{"formula": "Pb4SnSe5", "sg": "R-3m", "xc": "r2SCAN meta-GGA", "lattice constant a [Å]": 4.347, "lattice constant c [Å]": 53.27, "density [g/cm³]": 7.671, "mean distance to the nearest neighbour [Å]": 3.067}
{"formula": "YPtAlGe", "sg": "Cmcm, orthorhombic", "case": "biaxial ε∥ = -4.5%, (001) plane", "xc": "PET-OMAD-S (machine-learned potential)", "energy relative to the unstrained cell [meV/atom]": 32.54, "mean in-plane stress, positive in tension [GPa]": -6.886}
{"formula": "TaMoRu₂Ni₂Si₆", "sg": "Cm, monoclinic", "case": "uniaxial strain ∥ [001]: +3%", "xc": "PET-OMAD-S (machine-learned potential)", "energy relative to the unstrained cell [meV/atom]": 4.406, "uniaxial stress, positive in tension [GPa]": 3.222}
{"formula": "NaLiBeGeSe₄", "sg": "I4̄, tetragonal", "case": "uniaxial strain ∥ [001]: +1%", "xc": "vdW-DF3-opt1", "theoretical smallest direct gap [eV]": 2.344}
{"formula": "Tl2H4AsPO8", "sg": "C2", "xc": "r2SCAN meta-GGA", "density [g/cm³]": 4.919, "mean distance to the nearest neighbour [Å]": 1.445, "lattice constant a [Å]": 10.76, "lattice constant b [Å]": 7.387, "lattice constant c [Å]": 7.681, "β of the conventional cell [°]": 134.3}
{"formula": "MgMn2Zn3S2Se4", "sg": "Cm", "xc": "PET-OMat-S+D3(BJ) (machine-learned potential)", "shear modulus (Hill average) [GPa]": 18.88, "Young's modulus (Hill average) [GPa]": 51.22, "Poisson's ratio (Hill average)": 0.357, "longitudinal speed of sound in a polycrystal [km/s]": 4.409, "transverse speed of sound in a polycrystal [km/s]": 2.081, "elastic Debye temperature [K]": 246.8}
{"formula": "Hf₅C₄O", "sg": "R3̄m, rhombohedral", "case": "uniaxial strain ∥ [112̄0]: -3%", "xc": "r2SCAN meta-GGA", "density of states within about 0.2 eV of the Fermi level [states/eV per atom]": 0.269, "energy relative to the unstrained cell [meV/atom]": 15.74, "uniaxial stress, positive in tension [GPa]": -13.73}
{"formula": "TiMo₂S₈", "sg": "P3̄m1, trigonal", "xc": "GFN1-xTB (tight binding)", "volume [Å³/atom]": 22.5}
{"formula": "Ga5P2BiSb2", "sg": "R3m", "xc": "SevenNet-0 (machine-learned potential)", "shear modulus (Hill average) [GPa]": 16.70, "Young's modulus (Hill average) [GPa]": 44.48, "elastic constant C11 [GPa]": 65.22, "elastic constant C12 [GPa]": 31.36, "elastic constant C13 [GPa]": 31.07, "elastic constant C33 [GPa]": 80.55}
{"formula": "CoPt₂Cu₂Al", "sg": "Fmm2, orthorhombic", "xc": "EV93", "density of states within about 0.2 eV of the Fermi level [states/eV per atom]": 0.833, "spin polarisation near the Fermi level [%]": -34.40, "largest spin moment on one atom [μB]": 1.462}
{"formula": "InGa₂TeSe₂", "sg": "P3m1, trigonal", "case": "+2% (0001) biaxial strain, out-of-plane dimension fixed", "xc": "r2SCAN+D3(BJ)", "energy relative to the unstrained cell [meV/atom]": 6.692, "mean in-plane stress, positive in tension [GPa]": 1.919}
{"formula": "NaLiNb₂Te₄", "sg": "P3̄m1, trigonal", "xc": "mBEEF", "formation energy [eV/atom]": -0.72}
{"formula": "WIr2Co", "sg": "Cmcm", "xc": "SG4", "theoretical band gap [eV]": 0.00}
{"formula": "FeRhPdGa", "sg": "F4̄3m, cubic", "xc": "DFT (PBEsol)", "remark": "without LO-TO splitting", "highest zone-center phonon [cm-1]": 210}
{"formula": "HfCo4Al5", "sg": "P4/mmm", "xc": "MACE-MPA-0 (machine-learned potential)", "lowest optical phonon at the zone centre (negative if imaginary) [cm⁻¹]": 77.37}
{"formula": "Fe₅Co₅PtNi", "sg": "Imm2, orthorhombic", "case": "biaxial ε∥ = +0.5%, (001) plane", "xc": "DFT (PBEsol)", "magnetic moment [μB/atom]": 1.94}
{"formula": "AgAlIBr3", "sg": "P1", "xc": "HSE06 hybrid DFT", "theoretical band gap [eV]": 4.33}
{"formula": "ZnLuAlSe₄", "sg": "I4̄, tetragonal", "case": "2 GPa", "xc": "PET-OMAD-S (machine-learned potential)", "volume [Å³/atom]": 22.5}
{"formula": "SrO", "sg": "P6₃/mmc, hexagonal", "case": "+2% (112̄0) biaxial strain, out-of-plane dimension fixed", "xc": "rigid-ion Morse (force field)", "energy relative to the unstrained cell [meV/atom]": 7.601, "mean in-plane stress, positive in tension [GPa]": 3.386}
{"formula": "V5MnFe4", "sg": "P4/mmm", "case": "+3% biaxial strain in the (001) plane", "xc": "WC", "magnetic moment [μB/atom]": 0.28}
{"formula": "VSn₂S₂Te₂Se₂", "sg": "C2/m, monoclinic", "xc": "rev-vdW-DF2", "magnetic moment [μB/atom]": 0.09}
{"formula": "Ca₂IrGaO₆", "sg": "C2/m, monoclinic", "case": "+1.5% (010) biaxial strain, out-of-plane dimension fixed", "xc": "r2SCAN meta-GGA", "density of states within about 0.2 eV of the Fermi level [states/eV per atom]": 0.384, "spin polarisation near the Fermi level [%]": -98.42, "largest spin moment on one atom [μB]": 1.116, "energy relative to the unstrained cell [meV/atom]": 6.447, "mean in-plane stress, positive in tension [GPa]": 6.219}
{"formula": "fergusonite LaNbO₄", "case": "shear strain of +2.25% between the [100] and [010] directions", "xc": "r2SCAN meta-GGA", "theoretical smallest direct gap [eV]": 4.406, "measured": "unstrained LaNbO4 (monoclinic fergusonite, C2/c): band gap 4.35 eV (powder, UV-vis diffuse reflectance)"}
{"formula": "Sr₃Mg₃In₂Ga", "sg": "P6̄2m, hexagonal", "xc": "r2SCAN+SOC", "remark": "doubtful", "density of states within about 0.2 eV of the Fermi level [states/eV per atom]": 0.579}
{"formula": "Ba₂CdSe₂F₂", "sg": "P4̄m2, tetragonal", "case": "shear strain of +3.6% between the [100] and [001] directions", "xc": "HSE06 hybrid DFT", "theoretical smallest direct gap [eV]": 2.892, "median energy of the optical transitions [eV]": 6.698, "energy relative to the unstrained cell [meV/atom]": 2.980, "shear stress [GPa]": 1.055}
{"formula": "BiTiF₆", "sg": "R3̄, rhombohedral", "case": "uniaxial strain ∥ [0001]: +0.75%", "xc": "r2SCAN meta-GGA", "density of states within about 0.2 eV of the Fermi level [states/eV per atom]": 0.654, "spin polarisation near the Fermi level [%]": 100, "largest spin moment on one atom [μB]": 0.899, "energy relative to the unstrained cell [meV/atom]": 0.187, "uniaxial stress, positive in tension [GPa]": 0.246}
{"formula": "Heusler MnFe₂Si", "case": "biaxial ε∥ = -1.5%, (001) plane", "xc": "DFT-LDA", "volume [Å³/atom]": 10.2, "measured": "unstrained MnFe2Si (Fm-3m): volume 10.92 Å³/atom (diffraction)"}
{"formula": "BaSrTi₂O₆", "sg": "Pmm2, orthorhombic", "xc": "HSE12", "theoretical smallest direct gap [eV]": 4.356, "measured": "BaSrTi2O6 (alloy, Pm-3m): smallest direct gap 3.96 eV (film, optical transmittance)"}
{"formula": "Fe₂CoAl₂Ga₂", "sg": "Fmmm, orthorhombic", "xc": "DFT (PBEsol)", "density of states within about 0.2 eV of the Fermi level [states/eV per atom]": 0.457}
{"formula": "Fe3Si2", "sg": "R-3m", "case": "-1.5% biaxial strain in the (0001) plane", "xc": "DFT (PBEsol)", "magnetic moment [μB/atom]": 0.92}
{"formula": "Cd3HgS4", "sg": "R3m", "xc": "Stillinger-Weber (force field)", "volume [Å³/atom]": 24.9}
{"formula": "Li₂UO₄", "sg": "Cmmm, orthorhombic", "xc": "DFT (PBEsol)", "remark": "without LO-TO splitting", "highest zone-center phonon [cm-1]": 706}